* tetragonal FeInZr$_2$ (P4/mmm): mBEEF (remark: doubtful: it relaxed to a cell whose proportions differ from the given one's by over 8%) volume 19.3 Å³/atom
* hexagonal tungsten diselenide (P6$_3$mc): r2SCAN+D3(BJ)-ATM volume 21.0 Å³/atom [measured: WSe2 (P63/mmc): volume 20.26 Å³/atom (diffraction)]
* triclinic ordered AgHgPSe$_{1.5}$S$_{2.5}$ (P1): r2SCAN meta-GGA volume 23.5 Å³/atom
* trigonal As$_2$H$_2$O$_6$Zr (P$\bar{3}$): HSE06+D3 volume 13.4 Å³/atom
* hexagonal CuZn$_6$Zr$_2$ (P6/mmm): DFT (PBEsol) volume 15.4 Å³/atom
* antiperovskite OSnSr$_3$: MACE-MPA-0 (machine-learned potential) volume 27.5 Å³/atom
* hexagonal Li$_5$Pt (P$\bar{6}$2m): r2SCAN meta-GGA volume 15.2 Å³/atom
* tetragonal Ag$_2$BeSe$_4$Ti (I$\bar{4}$): SCAN+rVV10 volume 22.9 Å³/atom
* orthorhombic CoIrNbRu (Pmmm): HSE03+SOC volume 13.6 Å³/atom
* tetragonal AuNb$_2$Pt (P4/mmm): optB88-vdW volume 17.1 Å³/atom
* SrSn4Se5 (Immm): HSE06 hybrid DFT volume 28.1 Å³/atom
* Na2TaBiO6 (Fm-3m): MACE-MPA-0 (machine-learned potential) volume 13.8 Å³/atom